At the GGA-PBEsol level, Mn7SrO12 (space group Im-3) ((001) in-plane biaxial strain of -1%) shows a magnetic moment per atom of 1.33 μ_B/atom.
According to GGA-PBEsol, Al6GaBN8 (space group P3m1) has an average electron effective mass of 0.33 m0.
At the HSE level, silver aluminum disulfide (AgAlS2) (space group Amm2) shows a computed minimum direct energy gap of 1.102 eV. As measured, AgAlS2 (chalcopyrite, I-42d) has a band gap of 3.13 eV.
According to MACE-MPA-0 (machine-learned potential), HgAg2SiSSe3 (space group Cm) has a Hill-averaged shear modulus G_H of 8.13 GPa, a Young's modulus (Voigt–Reuss–Hill average) of 22.65 GPa, a Poisson's ratio from the Hill-averaged bulk and shear moduli of 0.394, a v_L (polycrystal) of 2.855 km s⁻¹, a v_t (polycrystal) of 1.195 km s⁻¹ and a Debye temperature Θ_D from the average sound velocity of 135.8 K.
According to DFT-LDA, aluminium nitride (AlN) (space group P6_3/mmc) has a mean atomic volume of 14.8 Å^3/atom. Experiment gives AlN (P63mc) a volume of 10.43 Å³/atom (diffraction).
According to GGA-PBEsol, MoPbF6 (space group I4/m) has a mean atomic volume of 20.1 Å^3/atom.
According to r2SCAN+D3(BJ), C12H10I2ZnN2O4 (space group P-1) has an E_form of -0.40 eV atom⁻¹.
At the HSE06+D3 level, elemental nitrogen (N) (space group C2/m) shows an average electron effective mass of 2.14 m0.
According to GGA-PBEsol, SnZnAg2STe3 (space group Cm) ((001) in-plane biaxial strain of -1%) has an a-axis length of 8.368 Å, a cell parameter along the b axis of 8.584 Å, a unit-cell edge length c of 7.584 Å, a mass per unit volume of 5.936 g/cm3, a nearest-neighbor distance averaged over all atoms of 2.509 Å and a distance from zinc to the closest atom in its first coordination shell of 2.346 Å.
At the r²SCAN level, Mg3Al3Si2TaO14 (space group P321) (remark: doubtful) shows a direction-averaged hole mass m_h (harmonic mean) of 5.123 m0.
At the r²SCAN level, MoV2Si (space group Ama2) shows a mean atomic volume of 13.4 Å^3/atom.
At the MACE-MPA-0 (machine-learned potential) level, Ag3V (space group I4/mmm) (remark: not the ground state) shows a Hill-averaged shear modulus G_H of 32.19 GPa, a Young's modulus (Voigt–Reuss–Hill average) of 85.87 GPa, an elastic constant C11 of 110.8 GPa, an elastic constant C12 of 76.45 GPa, an elastic constant C13 of 73.32 GPa and an elastic constant C33 of 107.1 GPa.